DFT results

At the r2SCANh, Reuss's bound, as under hydrostatic pressure level, alunite (KAl₃(SO₄)₂(OH)₆) shows a bulk elastic modulus of 56 GPa. At the PBEsol level, ferrous bromide (space group P-3m1) shows a mean atomic volume of 24.3 Å³/atom. As measured, it has a volume of 25.63 Å³/atom (293 K, diffraction). At the optB88-vdW level, alpha-titanium silicocarbide shows an enthalpy of formation of -0.89 eV/atom. At the PBE level, scandium trifluoride (space group Pm-3m) shows a computed Eg of 6.14 eV.